DFT results

Crystal	Symmetry	System	observed	Theory	Remark	Result
hexagonal Ti₄InC₂P	P6̄m2, #187	(112̄0) slab, 7.8 Å film	-	DFT-r2SCAN	-	surface energy σ 2.27 J/m²
monoclinic Sc₃Sb₂Te	C2/m, #12	tin at the antimony position, 1 in 10	-	DFT-PBEsol	-	DOS near E_F (about ±0.4 eV) 0.363 states/eV per atom
V₂GaC MAX phase	-	-	-	AM05	-	DOS near E_F (about ±0.4 eV) 0.576 states/eV per atom
monoclinic ordered Cd₀.₆Zn₀.₄Te	Cm, #8	(010) slab, 8.9 Å film	-	DFT-r2SCAN	-	E_vac − E_CBM 3.52 eV
La3Ti2N6	I4/mmm	(101) surface, 3.9 Å film	-	DFT-r2SCAN	-	surface energy σ 1.18 J/m²
AcFBrI	R3m	sheet, 2 layers	-	optB86b-vdW	doubtful	E_vac − E_VBM 6.70 eV
tetragonal TaMoO₄	I4₁md, #109	-	-	sX-LDA	-	computed band gap 0.00 eV
tetragonal CrPt₅	P4/mmm, #123	(101) slab, 10.6 Å film	-	r²SCAN+rVV10	-	magnetic moment per atom 0.51 Bohr magnetons per atom
hexagonal NbC (niobium carbide)	P6̄m2, #187	-	NbC (Fm-3m): Young's modulus = 580 GPa; NbC (cubic, Fm-3m): shear modulus = 200 GPa (293 K)	DFT-HSE06	-	DOS near E_F (about ±0.4 eV) 0.599 states/eV per atom; Hill shear modulus 105.9 GPa; polycrystalline Young's modulus (Hill) 283.7 GPa; C11 509.5 GPa; C12 173.2 GPa; C13 137.1 GPa
triclinic SrPd₂Bi₂	P1̄, #2	-	-	DFT-HSE06	-	DOS near E_F (about ±0.4 eV) 0.384 states/eV per atom
Rb4AuBr3	Cmmm	neutral Au vacancy, 32-atom cell	-	DFT-r2SCAN	-	average displacement of first-nearest-neighbor atoms away from the defect site 0.006 Å; maximum change in position of a host atom 0.009 Å
monoclinic Mg₄AuCu₂Ga	C2/m, #12	-	-	DFT-HSE06	-	DOS near E_F (about ±0.4 eV) 0.252 states/eV per atom
monoclinic MgZn₂O₃	Pm, #6	aluminum at the zinc position (site 4 of 4), 1 in 16	MgZn2O3 (alloy, P63mc): band gap = 3.99 eV (film, optical transmission)	DFT-HSE06	-	computed widest DOS gap near the Fermi level E_F 3.040 eV; computed energy separation between the highest filled and lowest empty states 0.000 eV
CoBiAsO5	P-1	Mg substituting for Bi, 1 in 4	-	DFT-PBEsol	-	substitution energy -2.71 eV
orthorhombic YPtSi	Pnma, #62	neutral interstitial yttrium, 24-atom cell	-	DFT-r2SCAN	-	DOS near E_F (about ±0.4 eV) 0.373 states/eV per atom
orthorhombic Ag₂SbTe₂Se	Cmc2₁, #36	-	-	DFT-r2SCAN	-	frequency of the lowest Γ-point optical mode (negative values denote imaginary frequencies) 19.28 cm-1
tetragonal HfPd₄In₃	I4/mmm, #139	neutral missing palladium atom, 32-atom cell, from the pure elements	-	DFT-HSE06	doubtful: it includes the strain energy of another functional's geometry	defect formation enthalpy ΔH_f 1.67 eV
CsHg₂GaSe₄	-	(001)-oriented slab, about 9 Å thick (on the ordered crystal's own axes)	-	HISS	-	computed E_g (direct) 3.054 eV
orthorhombic Rh₄Pd	Immm, #71	(001) slab, 13.5 Å film	-	DFT-PBEsol	-	computed band gap 0.00 eV
trigonal Au₇In₆Sb₂	P3̄m1, #164	-	-	r²SCAN+SOC	doubtful: it includes the strain energy of another functional's geometry	ΔH_f -0.15 eV per atom
tetragonal Sr₅MgIn₄	P4/mmm, #123	(110) slab, 5.7 Å film	-	SCAN+rVV10	doubtful: it includes the strain energy of another functional's geometry	surface energy σ 0.65 J/m²
rhombohedral Al₄Nb₃C₆	R3̄m, #166	neutral missing carbon atom (next to 3 Al and 3 Nb), 52-atom cell	-	EV93	-	DOS near E_F (about ±0.4 eV) 0.266 states/eV per atom
hexagonal Mn₃Ge	P6₃/mmc, #194	(101̄1) slab, 9.0 Å film	-	DFT-HSE06	doubtful: it includes the strain energy of another functional's geometry	surface energy σ 1.18 J/m²
ZrWMoS6	Cm	sheet, 1 layer	-	rVV10	-	E_vac − E_CBM 5.95 eV
orthorhombic ordered In₀.₁₂₅Ga₀.₆₂₅Al₀.₂₅N	C222, #21	oxygen at the nitrogen position (next to 1 Al, 2 Ga and 1 In), 1 in 16	-	DFT-HSE06	-	computed widest DOS gap near the Fermi level E_F 2.594 eV; computed energy separation between the highest filled and lowest empty states 0.000 eV
trigonal ordered Cd₀.₂₅Zn₀.₇₅Se₀.₇₅Te₀.₂₅	P3m1, #156	(112̄0) slab, 6.2 Å film	-	HISS	-	computed band gap 3.08 eV
LaRuSn	-	(001)-oriented slab, about 10 Å thick (on the ordered crystal's own axes), with Y for the outermost La	-	HSEsol	-	DOS near E_F (about ±0.2 eV) 0.341 states/eV per atom
stannite-type Cu₂HgSnTe₄	-	antimony at the copper position, 1 in 10	-	PBEsol+D3	-	computed energy separation between the highest filled and lowest empty states 0.000 eV
cubic PbTe₂	Pa3̄, #205	neutral missing tellurium atom, 24-atom cell, Pb-rich	-	DFT-PBEsol	-	defect formation enthalpy ΔH_f 0.59 eV
tetragonal Mn₂Zr₂CGe₂	I4/mmm, #139	(100) slab, 7.6 Å film	-	MACE-MPA-0 (machine-learned potential)	-	surface energy σ 1.58 J/m²
tetragonal La₂Pt₃InSi₄	P4̄m2, #115	-	-	DFT-r2SCAN	-	unit-cell edge length a 4.303 Å; lattice constant c 10.29 Å
trigonal ordered Ga₀.₅Al₀.₅Te₀.₃₇₅Se₀.₆₂₅	P3m1, #156	antimony at the tellurium position (site 1 of 3), 1 in 9	-	PBEsol+D3	doubtful	total magnetic moment per cell 0.431 μ_B; max. atomic spin moment m_s 0.097 μ_B